GaTi3 (space group P4/mmm, #123) by revPBE -> D(E) averaged from about 0.2 eV below to about 0.2 eV above E_F 1.355 states/eV per atom, avg. Fermi velocity v_F 2.515 10⁵ m/s
Hg3Sb (space group Pmmm, #47) by PBEsol -> volume 24 Å³ per atom
ordered W0.5Mo0.5Se1.5Te0.5 (space group P3m1, #156), under uniaxial strain of -2.4% in the [0001] direction by PBE+D3(BJ) -> cell length a 3.337 Å, c 12.70 Å, density 8.733 g cm⁻³, average nearest-neighbour interatomic distance 2.563 Å, shortest bond length from Mo to its first coordination sphere 2.525 Å, longest Mo–X distance (X = first-shell neighbor) 2.698 Å
Pb2ScTaO6 (space group Pmm2) by PBE (remark: doubtful) -> hole conductivity effective mass (directional harmonic mean) 0.593 m0
O2Si (space group C2, #5) by PBE (remark: doubtful) -> hole conductivity effective mass (directional harmonic mean) 4.697 m0
wurtzite OZn by LDA -> volume 11 Å³ per atom [experimental value: volume = 11.90 Å³/atom (298 K, diffraction)]
GeO8TaZr2 (space group P-4m2, #115) by MACE-MPA-0 (machine-learned potential) (remark: without LO-TO splitting) -> ω_max(Γ) 667 1/cm
BaCaMn2O6 (space group P4/mmm), +1.5% biaxial strain in the (001) plane by PBE (remark: not the ground state) -> volume 12 Å³ per atom
AsInPSb (space group Pmm2, #25), +1.5% (010) biaxial strain, out-of-plane dimension fixed by PET-OMAD-S (machine-learned potential) -> strain energy 3.220 meV/atom, average in-plane stress (σ_xx + σ_yy)/2 (tensile > 0) 1.357 GPa
ordered Ga0.75Al0.25P (space group R3m, #160), 3 GPa by PBE -> hole conductivity effective mass (directional harmonic mean) 0.271 m0
ZrS2, sheet, -1% biaxial strain in its plane by PBE0@PBE -> calculated direct gap E_g,dir 3.496 eV
hcp Co (space group P63/mmc) by PBE -> bulk modulus 215 GPa [experimental value: bulk modulus = 191.4 GPa (hcp)]
ordered ZnIn0.5Al1.5O4 (space group R-3m, #166), 8 GPa by r²SCAN -> volume strain ε_V -3.810 %
LaO3Y (space group P3m1, #156), biaxially strained by +3% in the (10-10) plane by r²SCAN -> CBM effective mass 1.03 m0
L12 Au3Pd by PBEsol -> cell length a 4.027 Å, density 17.73 g cm⁻³, average nearest-neighbour interatomic distance 2.848 Å
Sb (space group R-3, #148) by PBE -> volume 31 Å³ per atom [experimental value: Sb (R-3m): volume = 29.96 Å³/atom (4 K, diffraction)]
C, 2D form, uniaxially strained in-plane by -1%, normal to a shortest lattice vector by PBE -> lowest zone-centre optic mode frequency (negative when imaginary) 874.0 1/cm
In5Sb2As3 (space group C2) by LDA -> volume 30 Å³ per atom
MgSe4SnZn (space group I-4, #82) by PBEsol -> CBM effective mass 0.16 m0
GaPd2Sb (space group Pmn21, #31) by PBE -> volume 19 Å³ per atom
wurtzite ZnS (space group P63mc) by PET-OMat-S+D3(BJ) (machine-learned potential) -> volume 19 Å³ per atom [experimental value: volume = 19.81 Å³/atom (diffraction)]
MoSe4Ti (space group P-6m2, #187), 6 GPa by vdW-DF -> volume 21 Å³ per atom
AuCs2I6P (space group P4/mmm, #123) by MACE-MPA-0 (machine-learned potential) -> lowest zone-centre optic mode frequency (negative when imaginary) -161.8 1/cm
chalcopyrite MgN2Si by SevenNet-0 (machine-learned potential) -> volume 11 Å³ per atom
ε-CW2, biaxially strained by -0.75% in the (0001) plane by r²SCAN -> D(E) averaged from about 0.2 eV below to about 0.2 eV above E_F 0.552 states/eV per atom, strain energy 2.313 meV/atom, average in-plane stress (σ_xx + σ_yy)/2 (tensile > 0) -3.906 GPa
NaCl-type ClCs, 1 GPa by PBE -> calculated direct gap E_g,dir 4.990 eV [experimental value: ClCs (Pm-3m) at ambient pressure: band gap = 8.3 eV]
RuPt2NiSi4 (space group Pm) by revTPSS -> calculated VBM–CBM gap 0.0 eV
N2SiZn (space group P3m1, #156), under uniaxial strain of +2% in the [0001] direction by HSE06 -> calculated VBM–CBM gap 1.8 eV
NiPd4Si8Ti3 (space group Pm, #6) by PET-OMat-S (machine-learned potential) (remark: without LO-TO splitting) -> ω_max(Γ) 455 1/cm
face-centered cubic Pd by PBE -> volume 15 Å³ per atom [experimental value: volume = 14.71 Å³/atom (diffraction)]
AgLi2CuS2 (space group P-6m2) by r²SCAN -> calculated VBM–CBM gap 0.6 eV
MgHgSeTe (space group R3m) by PBE+D3 -> volume 30 Å³ per atom